DFT results

GGA-PBEsol run on HfCrIr2 in P2/m finished: formation energy = -0.5 eV/atom
GGA-PBEsol run on MgLaCuAsP in No. 8 finished: formation energy = -0.9 eV/atom
GGA-PBEsol run on Cu₂ZnGeS₄ in No. 40 finished: formation energy = -0.5 eV/atom
GGA-PBEsol run on AgCuAl in No. 74 finished: formation energy = -0.1 eV/atom
PET-OMat-S (machine-learned potential) run on Al₃NP₂ in No. 156 finished: formation energy = -0.6 eV/atom
r²SCAN run on IrCoSi4 in R-3m finished: formation energy = -0.5 eV/atom
optB88-vdW run on Pd₂Sn in No. 36 (remark: doubtful: it includes the strain energy of another functional's geometry) finished: formation energy = -0.5 eV/atom
PET-MAD-S 1.6 (machine-learned potential) run on Ta₂Nb₂SiC₂ in No. 160, R3m order with 14% unlike pairs finished: formation energy = -0.6 eV/atom
r2SCAN+D3(BJ) run on C₂₄H₁₄N₂O₂Se₂ in No. 14 finished: formation energy = -0.1 eV/atom
r²SCAN run on C₃H₆CrN₂O₆ in No. 11 (remark: doubtful: it includes the strain energy of another functional's geometry) finished: formation energy = -0.5 eV/atom
LDA run on TiRuBi₂O₈ in No. 38 (remark: doubtful: it includes the strain energy of another functional's geometry) finished: formation energy = -2.0 eV/atom
GGA-PBEsol run on Sc₂V₃Fe in No. 194 finished: formation energy = 0.0 eV/atom
WC run on SrNiPdSi in No. 160 finished: formation energy = -0.6 eV/atom
PET-OMat-S (machine-learned potential) run on SnSiC₄N₈ in No. 215 finished: formation energy = 0.0 eV/atom
GGA-PBEsol run on KLi₂InF₆ in No. 148 finished: formation energy = -2.8 eV/atom
GGA-PBEsol run on La₅N₄As in No. 71 finished: formation energy = -1.3 eV/atom
WC run on MnWP₂ in No. 194 (remark: doubtful: it includes the strain energy of another functional's geometry) finished: formation energy = -0.5 eV/atom
LDA run on NbZrSTe₃ in No. 156 (remark: doubtful: it includes the strain energy of another functional's geometry) finished: formation energy = -0.8 eV/atom
LDA run on Ni₂BrCl₃ in No. 2, P-1 order with 43% unlike pairs (remark: doubtful: it includes the strain energy of another functional's geometry) finished: formation energy = -0.6 eV/atom
MACE-MPA-0 (machine-learned potential) run on V₂AlB₂ in No. 65 finished: formation energy = -0.7 eV/atom
r²SCAN run on CdSiSbAs in No. 24 finished: formation energy = -0.1 eV/atom
r²SCAN run on Pb2FeMoO6 in P4/mmm (remark: doubtful) finished: formation energy = -1.7 eV/atom
rSCAN run on MnAs in No. 194 (remark: doubtful: it includes the strain energy of another functional's geometry) finished: formation energy = -0.4 eV/atom [lab value: formation enthalpy = -56.9 kJ/mol]
r²SCAN run on MnPSiO in No. 26 finished: formation energy = -1.0 eV/atom